DFT results

Al$_5$As$_6$BiIn$_2$ (R3m) by GGA-PBEsol -> average volume per atom 25.4 Å³ per atom
double perovskite Ba$_2$NbO$_6$Y by TPSS -> calculated electronic band gap 3.21 eV [experimental value: band gap = 3.8 eV (powder, diffuse reflectance)]
molybdenum zinc oxide (Mo$_2$ZnO$_4$) (Fd$\bar{3}$m), under uniaxial strain of -0.75% in the [110] direction by PBEsol+DMFT -> largest screened d-shell local moment in the paramagnetic phase 0.469 μ_B, max. d-shell μ$_{inst}$ 1.795 μ_B, quasiparticle mass renormalisation 1.522
Ru-Pt-Co-Al compound RuPtCoAl$_3$ (P4mm), under biaxial strain of +1.5% in the (001) plane by GGA-PBEsol -> (001) out-of-plane strain -1.076 %
Ta-Cu-Al compound TaCu$_2$Al (P4/mmm) by GGA-PBEsol -> E$_{form}$ -0.12 eV/atom
Rh-Ag compound RhAg$_7$ (Fm$\bar{3}$m) by GGA-PBEsol -> aggregate shear-wave velocity V$_S$ 1.828 km s⁻¹, elastic-constant Debye temperature T$_D$ 242.7 K
BrCdCl$_2$Cs (P4/mmm) by CAM-B3LYP -> calculated minimum vertical band gap 5.773 eV, VRH shear modulus G 14.77 GPa, Young's modulus E in the Hill approximation 38.41 GPa, c$_{11}$ 55.78 GPa, c$_{12}$ 23.49 GPa, c$_{13}$ 19.37 GPa
AgC$_2$N$_3$ (Pnma), external pressure of 4 GPa by HSE -> calculated minimum vertical band gap 5.015 eV